Relaxed structures from a DFT study of Ni on B's site in BP (F-43m)

They can include metastable forms, forms that only their symmetry keeps from distorting, and reference structures, such as a clean host or a free molecule. Many lattices were held, and may come from another functional.

A supercell with the defect (31 B, 1 Ni and 32 P atoms, charge +1), relaxed in r2SCAN:
64
Lattice="0 9.0641 0 -9.0641 0 0 0 0 9.0641" pbc="T T T"
B -2.284 2.284 0.004
B -6.78 6.78 0.004
P -3.403 1.131 1.127
P -5.653 3.411 1.137
P -1.131 3.403 1.127
P -7.933 5.661 1.127
P -3.411 5.653 1.137
P -5.661 7.933 1.127
P -7.843 1.221 1.218
P -1.221 7.843 1.218
B -2.284 0.007 2.28
B -4.531 2.265 2.262
B -0.007 2.284 2.28
B -6.799 4.533 2.262
B -2.265 4.531 2.262
B -9.057 6.78 2.28
B -4.533 6.799 2.262
B -6.78 9.057 2.28
P -5.653 1.14 3.408
P -1.131 1.131 3.4
P -7.924 3.411 3.408
P -3.398 3.398 3.395
P -5.666 5.666 3.395
P -1.14 5.653 3.408
P -7.933 7.933 3.4
P -3.411 7.924 3.408
B -4.532 0 4.529
B 0 0 4.529
B -6.799 2.265 4.53
B -2.265 2.265 4.528
B -4.532 4.532 4.529
B 0 4.532 4.529
B -6.799 6.799 4.528
B -2.265 6.799 4.53
P -3.411 1.14 5.65
P -1.14 3.411 5.65
P -7.924 5.653 5.65
P -5.653 7.924 5.65
P -7.933 1.131 5.658
P -5.666 3.398 5.663
P -3.398 5.666 5.663
P -1.131 7.933 5.658
B -6.78 0.007 6.777
B -9.057 2.284 6.777
B -4.533 2.265 6.796
B -6.799 4.531 6.796
B -2.265 4.533 6.796
B -4.531 6.799 6.796
B -0.007 6.78 6.777
B -2.284 9.057 6.777
P -1.221 1.221 7.84
P -7.843 7.843 7.839
P -5.661 1.131 7.93
P -7.933 3.403 7.93
P -3.411 3.411 7.921
P -5.653 5.653 7.921
P -1.131 5.661 7.93
P -3.403 7.933 7.93
B -4.532 0 9.061
Ni 0 0 9.061
B -6.78 2.284 9.053
B -4.532 4.532 9.061
B 0 4.532 9.061
B -2.284 6.78 9.053

A supercell with the defect (107 B, 1 Ni and 108 P atoms, charge +1), relaxed in r2SCAN:
216
Lattice="0 13.5962 0 -13.5962 0 0 0 0 13.5962" pbc="T T T"
B -9.065 0.001 -0.001
B -4.522 0 0.001
B -4.534 4.538 0
B -11.325 6.799 -0.001
B -6.802 6.797 0.003
B -2.266 6.798 0
B -13.594 9.057 0.006
B -9.063 9.065 0.007
B -4.542 9.051 0.005
B -11.344 11.332 0.017
B -6.795 11.332 0.002
B -2.279 11.294 0.016
Ni -0.184 13.591 0.005
P -7.928 1.131 1.131
P -3.375 1.118 1.126
P -10.191 3.407 1.13
P -5.659 3.394 1.13
P -1.129 3.411 1.125
P -12.461 5.668 1.131
P -7.93 5.661 1.132
P -3.4 5.666 1.132
P -10.194 7.927 1.136
P -5.672 7.923 1.136
P -1.135 7.925 1.138
P -12.468 10.181 1.149
P -7.928 10.197 1.135
P -3.414 10.172 1.147
P -10.194 12.463 1.133
P -5.659 12.461 1.135
P -12.419 1.178 1.159
P -1.169 12.294 1.303
B -9.068 2.262 2.258
B -4.519 2.258 2.259
B -0.02 2.265 2.265
B -11.331 4.53 2.261
B -6.797 4.527 2.262
B -2.266 4.534 2.265
B -13.594 6.795 2.268
B -9.061 6.794 2.266
B -4.536 6.793 2.267
B -2.268 9.048 2.28
B -11.325 9.055 2.273
B -6.799 9.061 2.269
B -9.064 11.328 2.268
B -4.535 11.324 2.273
B -11.343 13.579 2.265
B -6.795 13.595 2.265
B -2.28 13.58 2.303
B 0 11.234 2.362
P -10.196 1.135 3.402
P -5.659 1.127 3.396
P -1.134 1.122 3.408
P -12.456 3.402 3.401
P -7.93 3.396 3.395
P -3.394 3.394 3.395
P -10.194 5.663 3.399
P -5.666 5.66 3.398
P -1.134 5.665 3.399
P -12.463 7.923 3.407
P -7.931 7.928 3.401
P -3.405 7.921 3.405
P -10.196 10.194 3.402
P -5.668 10.192 3.404
P -12.468 12.447 3.416
P -3.414 12.449 3.425
P -7.928 12.461 3.399
P -1.136 10.137 3.46
B -11.332 2.262 4.53
B -6.796 2.262 4.525
B -2.266 2.263 4.534
B -9.063 4.528 4.528
B -4.532 4.528 4.528
B -0.005 4.532 4.531
B -11.327 6.794 4.532
B -6.798 6.795 4.532
B -2.267 6.793 4.536
B -9.063 9.062 4.534
B -4.534 9.06 4.536
B -11.325 11.323 4.542
B -6.799 11.328 4.535
B -2.268 11.317 4.548
B -13.594 13.59 4.54
B -9.063 13.589 4.531
B -4.542 13.591 4.545
B 0.001 9.029 4.567
P -12.462 1.131 5.667
P -7.929 1.134 5.662
P -3.402 1.13 5.666
P -10.194 3.4 5.662
P -5.666 3.398 5.66
P -1.134 3.398 5.664
P -12.459 5.665 5.664
P -7.931 5.664 5.664
P -3.402 5.662 5.663
P -10.195 7.93 5.666
P -5.667 7.929 5.667
P -1.134 7.916 5.68
P -12.463 10.189 5.673
P -7.931 10.196 5.668
P -3.405 10.191 5.676
P -10.194 12.46 5.669
P -5.672 12.46 5.673
P -1.135 12.458 5.671
B -11.325 0.001 6.797
B -2.266 0 6.798
B -13.594 2.269 6.794
B -9.06 2.267 6.792
B -4.535 2.267 6.794
B -11.326 4.534 6.792
B -6.797 4.532 6.795
B -2.266 4.535 6.794
B -9.063 6.799 6.798
B -4.532 6.798 6.798
B -0.002 6.798 6.798
B -11.327 9.064 6.803
B -6.798 9.064 6.801
B -2.267 9.06 6.803
B -13.594 11.328 6.801
B -9.061 11.33 6.803
B -4.536 11.329 6.803
B -6.802 13.593 6.8
P -10.191 1.136 7.925
P -5.668 1.137 7.928
P -1.133 1.137 7.924
P -12.461 3.407 7.921
P -7.93 3.401 7.928
P -3.404 3.404 7.921
P -10.195 5.667 7.929
P -5.666 5.667 7.929
P -1.133 5.679 7.917
P -12.459 7.932 7.932
P -7.931 7.932 7.932
P -3.402 7.933 7.934
P -10.194 10.197 7.933
P -5.666 10.198 7.937
P -1.134 10.197 7.932
P -12.461 12.465 7.928
P -7.93 12.464 7.935
P -3.4 12.464 7.93
B -11.321 2.275 9.05
B -2.263 2.279 9.05
B -13.591 4.567 9.03
B -13.592 0.007 9.055
B -9.06 0.006 9.061
B -4.534 0 9.058
B -6.798 2.268 9.062
B -9.061 4.535 9.061
B -4.532 4.535 9.062
B -11.326 6.804 9.062
B -6.797 6.801 9.065
B -2.266 6.803 9.061
B -9.063 9.069 9.068
B -4.532 9.068 9.068
B -0.005 9.065 9.065
B -11.331 11.336 9.066
B -6.797 11.334 9.069
B -2.266 11.331 9.062
P -1.133 3.46 10.136
P -12.459 1.15 10.172
P -7.928 1.135 10.197
P -3.404 1.149 10.181
P -10.194 3.403 10.193
P -5.667 3.403 10.193
P -12.461 5.676 10.189
P -7.93 5.668 10.195
P -3.404 5.675 10.192
P -10.194 7.934 10.197
P -5.666 7.936 10.198
P -1.134 7.932 10.198
P -12.456 10.195 10.194
P -7.93 10.201 10.2
P -3.394 10.201 10.202
P -10.191 12.466 10.189
P -5.659 12.466 10.202
P -1.129 12.471 10.185
B -13.583 2.362 11.234
B -11.333 0.015 11.32
B -6.795 0.002 11.331
B -2.259 0.007 11.311
B -9.062 2.269 11.327
B -4.532 2.27 11.326
B -11.321 4.546 11.321
B -6.798 4.534 11.328
B -2.263 4.546 11.318
B -13.594 6.802 11.327
B -9.06 6.804 11.33
B -4.535 6.802 11.33
B -11.332 9.066 11.334
B -6.796 9.071 11.334
B -2.266 9.062 11.333
B -9.068 11.338 11.334
B -4.519 11.337 11.338
B -0.02 11.331 11.331
P -1.133 1.3 12.295
P -12.46 3.424 12.446
P -3.403 3.415 12.447
P -12.418 12.439 12.417
P -10.192 1.136 12.46
P -5.659 1.133 12.464
P -7.928 3.399 12.461
P -10.191 5.671 12.46
P -5.668 5.668 12.459
P -1.133 5.672 12.459
P -12.462 7.93 12.465
P -7.929 7.935 12.462
P -3.402 7.93 12.466
P -10.196 10.195 12.462
P -5.659 10.2 12.469
P -1.133 10.189 12.474
P -7.928 12.465 12.465
P -3.375 12.471 12.478
B -11.334 2.275 13.581
B -6.795 2.265 13.594
B -2.258 2.284 13.59
B -13.592 4.541 13.589
B -9.061 4.535 13.591

A supercell with the defect (31 B, 1 Ni and 32 P atoms, charge +1), relaxed in HSE06 with r2SCAN's correction to the forces for the k-mesh:
64
Lattice="0 9.0329 0 -9.0329 0 0 0 0 9.0329" pbc="T T T"
B -6.759 2.248 0.006
B -2.38 2.339 0.012
B -0.003 4.506 0.01
B -6.692 6.695 0.016
B -4.524 9.025 0.008
P -1.115 7.988 1.049
P -3.43 1.148 1.141
P -1.135 3.368 1.125
P -7.893 5.626 1.13
P -3.365 5.66 1.133
P -5.626 7.886 1.146
P -5.636 3.4 1.15
P -7.778 1.123 1.302
B -2.235 0.048 2.219
B -8.993 6.84 2.194
B -0.002 2.248 2.27
B -4.53 2.268 2.286
B -6.775 4.512 2.272
B -2.243 4.522 2.252
B -4.492 6.773 2.261
B -6.701 9.016 2.329
P -5.627 1.125 3.432
P -1.125 1.13 3.405
P -7.898 3.38 3.406
P -3.384 3.392 3.395
P -5.639 5.638 3.394
P -1.126 5.673 3.362
P -7.894 7.902 3.407
P -3.364 7.9 3.373
B -4.505 0.007 4.495
B -6.788 2.242 4.54
B -2.267 2.257 4.517
B -9.029 4.524 4.509
B -4.517 4.513 4.521
B -6.774 6.76 4.519
B -2.242 6.783 4.513
B -0.003 9.024 4.528
P -3.435 1.129 5.614
P -3.383 5.639 5.641
P -5.632 7.882 5.63
P -7.921 1.102 5.678
P -5.661 3.378 5.654
P -1.146 3.376 5.657
P -7.897 5.628 5.652
P -1.133 7.91 5.668
B -2.375 9.024 6.701
B -0.016 2.222 6.812
B -4.531 2.262 6.772
B -6.787 4.493 6.79
B -2.266 4.517 6.777
B -4.528 6.747 6.765
B -9.032 6.762 6.785
B -6.753 9.023 6.781
P -5.641 1.12 7.912
P -1.469 1.178 7.868
P -7.921 3.357 7.93
P -3.436 3.422 7.906
P -5.623 5.598 7.908
P -1.124 5.63 7.904
P -7.762 7.723 7.909
P -3.428 7.893 7.886
Ni -8.922 0.228 8.782
B -4.506 4.537 9.026
B -2.234 6.815 8.985

A supercell with the defect (31 B, 1 Ni and 32 P atoms, charge +1), relaxed in HSE06 with r2SCAN's correction to the forces for the k-mesh:
64
Lattice="0 9.0329 0 -9.0329 0 0 0 0 9.0329" pbc="T T T"
B -2.275 2.278 0.008
B -6.755 6.758 0.008
P -3.394 1.126 1.129
P -5.635 3.398 1.138
P -1.129 3.391 1.129
P -7.907 5.639 1.129
P -3.401 5.632 1.138
P -5.642 7.904 1.129
P -7.811 1.222 1.225
P -1.225 7.808 1.225
B -2.275 0.011 2.275
B -4.514 2.259 2.257
B -0.008 2.278 2.275
B -6.774 4.519 2.257
B -2.257 4.517 2.257
B -9.022 6.758 2.275
B -4.516 6.776 2.257
B -6.755 9.024 2.275
P -5.635 1.135 3.401
P -1.129 1.126 3.394
P -7.898 3.398 3.401
P -3.388 3.385 3.388
P -5.648 5.645 3.388
P -1.138 5.632 3.401
P -7.907 7.904 3.394
P -3.401 7.895 3.401
B -9.032 0.001 4.515
B -4.515 0.001 4.515
B -6.774 2.259 4.516
B -2.257 2.259 4.514
B -9.032 4.518 4.515
B -4.515 4.518 4.515
B -6.774 6.776 4.514
B -2.257 6.776 4.516
P -7.907 1.126 5.642
P -3.401 1.135 5.635
P -5.648 3.385 5.648
P -1.138 3.398 5.635
P -7.898 5.632 5.635
P -3.388 5.645 5.648
P -5.635 7.895 5.635
P -1.129 7.904 5.642
B -6.755 0.011 6.755
B -9.022 2.278 6.755
B -4.516 2.259 6.774
B -6.774 4.517 6.774
B -2.257 4.519 6.774
B -4.514 6.776 6.774
B -0.008 6.758 6.755
B -2.275 9.024 6.755
P -1.225 1.222 7.811
P -7.811 7.808 7.811
P -5.642 1.126 7.907
P -7.907 3.391 7.907
P -3.401 3.398 7.898
P -5.635 5.632 7.898
P -1.129 5.639 7.907
P -3.394 7.904 7.907
Ni -9.032 0.001 9.032
B -4.515 0.001 9.032
B -6.755 2.278 9.022
B -9.032 4.518 9.032
B -4.515 4.518 9.032
B -2.275 6.758 9.022

A supercell with the defect (31 B, 1 Ni and 32 P atoms, charge +1), relaxed in PBEsol with r2SCAN's correction to the forces for the k-mesh:
64
Lattice="0 9.0421 0 -9.0421 0 0 0 0 9.0421" pbc="T T T"
B -6.759 2.257 0.011
B -2.379 2.334 0.015
B -0.004 4.51 0.009
B -6.706 6.707 0.008
B -4.531 9.034 0.008
P -1.122 8 1.043
P -3.437 1.147 1.144
P -1.135 3.371 1.128
P -7.903 5.636 1.129
P -3.368 5.668 1.135
P -5.639 7.898 1.144
P -5.636 3.41 1.152
P -7.786 1.136 1.302
B -2.238 0.047 2.22
B -9.003 6.852 2.19
B -4.534 2.273 2.291
B 0 2.258 2.277
B -6.783 4.521 2.274
B -2.245 4.528 2.253
B -4.501 6.783 2.259
B -6.706 9.034 2.335
P -5.629 1.129 3.439
P -1.124 1.13 3.406
P -7.905 3.386 3.41
P -3.384 3.396 3.4
P -5.644 5.645 3.397
P -1.126 5.678 3.364
P -7.903 7.913 3.406
P -3.368 7.907 3.374
B -4.506 0.005 4.499
B -6.796 2.244 4.545
B -2.266 2.257 4.524
B -9.036 4.527 4.515
B -4.522 4.517 4.525
B -6.782 6.768 4.522
B -2.245 6.789 4.514
B -0.004 9.033 4.532
P -3.438 1.13 5.621
P -3.384 5.642 5.646
P -5.636 7.89 5.632
P -7.927 1.1 5.684
P -5.667 3.381 5.661
P -1.144 3.373 5.669
P -7.905 5.632 5.656
P -1.135 7.914 5.671
B -2.379 9.027 6.708
B -0.011 2.211 6.831
B -4.536 2.263 6.779
B -6.796 4.497 6.798
B -2.266 4.518 6.785
B -4.534 6.751 6.769
B 0 6.765 6.784
B -6.759 9.031 6.785
P -5.65 1.122 7.921
P -1.471 1.163 7.879
P -7.927 3.358 7.942
P -3.438 3.421 7.912
P -5.629 5.603 7.913
P -1.124 5.636 7.912
P -7.786 7.74 7.906
P -3.437 7.898 7.895
Ni -8.929 0.233 8.809
B -4.506 4.543 9.037
B -2.238 6.822 8.995

A supercell with the defect (31 B, 1 Ni and 32 P atoms, charge +1), relaxed in PBEsol with r2SCAN's correction to the forces for the k-mesh:
64
Lattice="0 9.0421 0 -9.0421 0 0 0 0 9.0421" pbc="T T T"
B -2.277 2.279 0.007
B -6.763 6.765 0.007
P -3.396 1.126 1.129
P -5.641 3.402 1.139
P -1.129 3.393 1.129
P -7.916 5.646 1.129
P -3.404 5.638 1.139
P -5.649 7.913 1.129
P -7.824 1.218 1.22
P -1.22 7.822 1.22
B -2.277 0.01 2.277
B -4.519 2.261 2.258
B -0.007 2.279 2.277
B -6.781 4.524 2.258
B -2.258 4.521 2.258
B -9.033 6.765 2.277
B -4.521 6.784 2.258
B -6.763 9.035 2.277
P -5.641 1.137 3.404
P -1.129 1.126 3.396
P -7.906 3.402 3.404
P -3.391 3.388 3.391
P -1.139 5.638 3.404
P -5.654 5.651 3.391
P -7.916 7.913 3.396
P -3.404 7.903 3.404
B -9.041 0.001 4.52
B -4.52 0.001 4.52
B -6.781 2.261 4.521
B -2.258 2.261 4.519
B -9.041 4.522 4.52
B -4.52 4.522 4.52
B -6.781 6.784 4.519
B -2.258 6.784 4.521
P -7.916 1.126 5.649
P -3.404 1.137 5.641
P -1.139 3.402 5.641
P -7.906 5.638 5.641
P -5.641 7.903 5.641
P -1.129 7.913 5.649
P -5.654 3.388 5.654
P -3.391 5.651 5.654
B -6.763 0.01 6.763
B -9.033 2.279 6.763
B -4.521 2.261 6.781
B -6.781 4.521 6.781
B -2.258 4.524 6.781
B -4.519 6.784 6.781
B -0.007 6.765 6.763
B -2.277 9.035 6.763
P -1.22 1.218 7.824
P -7.824 7.822 7.824
P -5.649 1.126 7.916
P -7.916 3.393 7.916
P -3.404 3.402 7.906
P -5.641 5.638 7.906
P -1.129 5.646 7.916
P -3.396 7.913 7.916
Ni -9.041 0.001 9.041
B -4.52 0.001 9.041
B -6.763 2.279 9.033
B -9.041 4.522 9.041
B -4.52 4.522 9.041
B -2.277 6.765 9.033
